Simulation summary

With PBEsol, we obtain for Cd2ZnSeTe2 [I-4m2] a formation energy of -0.43 eV/atom.
Calculations on CuRuTi2 [#99] with r²SCAN+D3(BJ) yield a formation energy of -0.23 eV/atom.
Calculations on CdAu5 [F-43m] with PBE+D3(BJ) (remark: doubtful: it includes the strain energy of another functional's geometry) yield a formation energy of 0.05 eV/atom.
Calculations on cubic Laves phase Pt2Y with PBEsol yield a formation energy of -1.10 eV/atom.
With WC, we obtain for MoWC [#156] (remark: doubtful: it includes the strain energy of another functional's geometry) a formation energy of -0.08 eV/atom.
With PBEsol, we obtain for Zr3Si [#221] a formation energy of -0.43 eV/atom. In the lab, Zr3Si (P42/n) shows a formation enthalpy of -52 kcal/mol (single crystal, 298.15 K).
Calculations on W2TiN3 [#187] with r²SCAN yield a formation energy of -0.82 eV/atom.
Calculations on SnNi2Li [#225] with SCAN yield a formation energy of -0.26 eV/atom.
Calculations on WHfN2 [#187] with LDA yield a formation energy of -1.57 eV/atom.
Calculations on TlBiTeSe [C2/m] with PET-OMAD-S (machine-learned potential) yield a formation energy of -0.35 eV/atom.
Calculations on Ga3NP2 [P3m1] with PBEsol yield a formation energy of -0.25 eV/atom.
With PET-OMAD-S (machine-learned potential), we obtain for Zn2Na [#227] a formation energy of 0.00 eV/atom.
With PET-MAD-S 1.6 (machine-learned potential), we obtain for VTaC2 [#187] a formation energy of -0.53 eV/atom.
With AM05, we obtain for La3Li [#221] a formation energy of 0.16 eV/atom.
With r²SCAN+SOC, we obtain for Nb2TaTi [#225] a formation energy of 0.05 eV/atom.
With r²SCAN, we obtain for MoZr2C [#194] a formation energy of -0.25 eV/atom.
Calculations on AuCu3-type ScIn3 [Pm-3m] with r²SCAN+rVV10 (remark: doubtful: it includes the strain energy of another functional's geometry) yield a formation energy of -0.42 eV/atom.
With PBE, we obtain for Pt2GeSi [#123] a formation energy of -0.21 eV/atom.
Calculations on ZnCSe3 [#167] with MACE-MPA-0+D3(BJ) (machine-learned potential) yield a formation energy of 0.22 eV/atom.
With PET-OMAD-S (machine-learned potential), we obtain for ZnCdS2 [#115] a formation energy of -0.72 eV/atom.
With PET-OMAD-S (machine-learned potential), we obtain for K4I3Cl [Pm-3m] a formation energy of -1.65 eV/atom.
With rSCAN, we obtain for Zn2SSe [#187] (remark: doubtful: it includes the strain energy of another functional's geometry) a formation energy of -0.56 eV/atom.
Calculations on WTaMo2N2 [#99] with PET-OMat-S (machine-learned potential) yield a formation energy of -0.45 eV/atom.
Calculations on KYO2 [R-3m] with LDA yield a formation energy of -3.12 eV/atom.
With PBE, we obtain for HfZrN2 [P-6m2] a formation energy of -1.80 eV/atom.
With vdW-DF-C09, we obtain for TaNbN2 [P-6m2] a formation energy of -1.64 eV/atom.
With PBEsol, we obtain for beta-SrCN2 [R-3m] a formation energy of -0.91 eV/atom. When SrCN2 (phase not stated) is measured, the formation enthalpy is -72.5 kcal/mol (298 K).
Calculations on Mo2WTa [#225] with r²SCAN yield a formation energy of -0.14 eV/atom.
With PBEsol, we obtain for GaAuSc [#186] a formation energy of -0.78 eV/atom.
Calculations on anatase TiO2 [#141] with MACE-MPA-0 (machine-learned potential) yield a formation energy of -3.21 eV/atom. Experimentally, it has a formation enthalpy of -938.7 kJ/mol, or -3.243 eV/atom (298 K, NIST-JANAF thermochemical tables).
Calculations on MoZrN2 [#187] with r²SCAN yield a formation energy of -1.00 eV/atom.
Calculations on HfTiSi2 [P4/mmm] with PET-OMat-S (machine-learned potential) yield a formation energy of -0.46 eV/atom.